DFT results

compound	symmetry	functional	atomic volume [Å³/atom]	measured
monoclinic Ga4AlIn3P8	Pm	MACE-MPA-0 (machine-learned potential)	23.0	-
triclinic Zn2Sn2Sb3P	P1	DFT (PBEsol)	28.6	-
Sr6CaLa7	Pm	PET-OMAD-S (machine-learned potential)	40.9	-
monoclinic In2Ga2SSe3	Cm	PBE+D3(BJ)	25.9	-
cubic Ta4SiC3	Pm-3m	MACE-MPA-0 (machine-learned potential)	12.4	-
cubic Li4Cl3F	Pm-3m	DFT-LDA	13.9	-
zinc-blende InSb	F-43m	PET-MAD-S 1.6+D3(BJ) (machine-learned potential)	34.4	volume = 34.12 Å³/atom (diffraction)
AlIn2GaAs4	P-42m	DFT-LDA	24.8	-
HfGeSi4N8	Pm	DFT (PBEsol)	11.7	-
tetragonal CsKTaCl6	I-4m2	MS2	29.2	-
orthorhombic K2ReI3Cl3	Fmm2	DFT (PBE)	35.8	-
LiInSe2	Pna21	DFT (PBE)	27.1	-
monoclinic Mn3Cu2AuSn2	Pm	MACE-MPA-0 (machine-learned potential)	15.9	-
orthorhombic Ba2AlSb	Amm2	PET-OMat-S (machine-learned potential)	38.2	-
tetragonal Hf2Ge	I4/mcm	PET-OMat-S (machine-learned potential)	19.4	-
monoclinic SnSi5Ge3C3	Cm	DFT (PBE)	16.5	-
TaNb3O10	Pm	DFT (PBE)	17.7	-
tetragonal B2PSb	P-4m2	DFT (PBEsol)	14.4	-
wurtzite HgSe	-	PET-OMAD-S (machine-learned potential)	28.8	HgSe (F-43m): volume = 28.15 Å³/atom (diffraction)
monoclinic TiTaGe2Si2	C2	PET-OMat-S (machine-learned potential)	15.4	-
tetragonal LaRhGe3	I4mm	MACE-MPA-0 (machine-learned potential)	20.3	-
tetragonal TiZrO4	I-4m2	SevenNet-0 (machine-learned potential)	13.4	-
rhombohedral Ru2N	R-3m	PET-MAD-S 1.6 (machine-learned potential)	10.9	-
cubic Si3Ge5	P-43m	PET-OMat-S (machine-learned potential)	22.4	-
Ag	Fm-3m	DFT (PBE)	17.9	volume = 17.06 Å³/atom (diffraction)
Mn3ZnF8	P2/m	DFT (PBE)	13.3	-
tetragonal Rh2Cu	I4/mcm	MACE-MPA-0 (machine-learned potential)	13.7	-
anatase TiO2	-	Buckingham (force field)	11.3	volume = 12.01 Å³/atom (diffraction)
Co3Ni2Cu3Al8	Pmm2	MACE-MPA-0 (machine-learned potential)	12.2	-
triclinic Sr4HfNb3O12	P-1	DFT (PBEsol)	13.0	-
monoclinic Zn2Cd2TeSe2S	P2	Stillinger-Weber (force field)	25.9	-
orthorhombic Fe2PtNi	Pmmm	PET-OMat-S (machine-learned potential)	12.7	-